In4GaAl3N8 in P3m1 was studied in DFT (PBEsol), where its volume equals 13.0 Å³ per atom. Sn2GeSi in R3m was studied in PET-OMAD-S (machine-learned potential), where its shear modulus (Hill average) equals 25.26 GPa, its Young's modulus (Hill average) equals 65.41 GPa, its elastic constant C11 equals 92.08 GPa, its elastic constant C12 equals 36.57 GPa, its elastic constant C13 equals 30.95 GPa and its elastic constant C33 equals 96.98 GPa. Within hybrid DFT (HSE06), cobalt sulfate in Cmcm is found to have a magnetic moment of 0.50 μB per atom. Within MACE-MPA-0 (machine-learned potential), MgHg2O3 in Cmc21 is found to have a shear modulus (Hill average) of 21.70 GPa, a Young's modulus (Hill average) of 60.57 GPa, a Poisson's ratio (Hill average) of 0.396, a longitudinal speed of sound in a polycrystal of 3.929 km/s, a transverse speed of sound in a polycrystal of 1.633 km/s and an elastic Debye temperature of 217.8 K. Within PET-OMAD-S (machine-learned potential), SrHf5 in P2/m (+2.25% strain applied along the [010] axis) is found to have a volume of 24.1 Å³ per atom. Si2CGe in I-42d (biaxial ε_∥ = +1%, (001) plane) was studied in GFN1-xTB (tight binding) (remark: doubtful), where its hole mass (harmonic mean over directions) equals 0.645 m_e. FeNi3Si8 in Cmmm was studied in PET-OMat-S (machine-learned potential) (remark: without LO-TO splitting), where its highest zone-center phonon equals 384 cm⁻¹. Within DFT (PBEsol), ScNb3 in P2/m (-1% strain applied along the [100] axis) (remark: doubtful) is found to have an energy relative to the unstrained cell of 0.244 meV/atom. Within MACE-MPA-0 (machine-learned potential), InPbTe2 in P4/mmm is found to have a formation energy of -0.36 eV per atom. Within MACE-MPA-0 (machine-learned potential), HfZrNbN3 in I4mm is found to have a lowest optical phonon at the zone centre (negative if imaginary) of 89.99 cm⁻¹. NaGaSi2O6 clinopyroxene (under uniaxial strain of +2.25% in the [100] direction, other dimensions fixed) was studied in HSE06@PBE, where its calculated band gap equals 5.73 eV. Within DFT (LDA), PdNi3Ge4 in Pm (biaxial ε_∥ = -1.6%, (010) plane) is found to have a density of states within about 0.2 eV of the Fermi level of 0.277 states/eV per atom, an energy relative to the unstrained cell of 2.992 meV/atom and a mean in-plane stress, positive in tension of -2.303 GPa. Within DFT (LDA), Ru4Ir in P-3m1 is found to have a density of states within about 0.2 eV of the Fermi level of 0.831 states/eV per atom. Within PET-OMat-S (machine-learned potential), GaAlO3 in R3c (-1% biaxial strain in the (0001) plane) is found to have a volume of 9.3 Å³ per atom. In4SeS3 in P-3m1 (+2% biaxial strain in the (0001) plane) was studied in r2SCAN+D3(BJ), where its strain normal to the (0001) plane equals -1.539 %. SnSi2O6 in C2 was studied in DFT (PBEsol), where its volume equals 14.1 Å³ per atom. Within DFT (r2SCAN), MgCd3S2Se2 in Amm2 (-1.2% biaxial strain in the (010) plane) is found to have a hole mass (harmonic mean over directions) of 0.365 m_e. Within rigid-ion Morse (force field), CaCoO2 in P4/mmm (+1% uniaxial strain along [100]) is found to have an energy relative to the unstrained cell of 0.683 meV/atom and a uniaxial stress, positive in tension of 1.768 GPa. IrO2 in P42/mnm was studied in DFT (r2SCAN), where its lattice constant a equals 4.507 Å, its lattice constant c equals 3.178 Å, its density equals 11.54 g/cm³, its mean distance to the nearest neighbour equals 1.968 Å, its shortest distance from Ir to its first shell of neighbours equals 1.968 Å and its longest distance from Ir to its first shell of neighbours equals 2.003 Å. In the lab, it shows a = 4.499, c = 3.153 Å (rutile, 300 K, synchrotron powder XRD) and a density of 11.7 g/cm³ (tetragonal, 298 K). BiCuSeO in P4/nmm (at 8 gigapascals) was studied in DFT (LDA), where its lowest optical phonon at the zone centre (negative if imaginary) equals 66.81 cm⁻¹. Within PET-OMat-S (machine-learned potential), MoTaW2 in Cmm2 is found to have a shear modulus (Hill average) of 104.0 GPa, a Young's modulus (Hill average) of 274.9 GPa, a Poisson's ratio (Hill average) of 0.322, a longitudinal speed of sound in a polycrystal of 4.940 km/s, a transverse speed of sound in a polycrystal of 2.534 km/s and an elastic Debye temperature of 331.8 K. Within DFT (PBEsol), NaNbN2 in R-3m is found to have a density of 5.077 g/cm³, a mean distance to the nearest neighbour of 2.197 Å, a lattice constant a of 3.107 Å, a lattice constant c of 16.89 Å and a mean distance from the Nb site to its 6 nearest neighbours of 2.099 Å. In the lab, it shows a = 3.144, c = 16.942 Å (single crystal, single-crystal diffraction). TaWMoP3 in P3m1 was studied in DFT (PBE) (remark: doubtful: it includes the strain energy of another functional's geometry), where its formation energy equals -0.65 eV per atom. Within DFT (PBE), a sheet of TiSnS4 (-3% biaxial strain in its plane) (remark: without LO-TO splitting) is found to have a highest zone-center phonon of 375 cm⁻¹.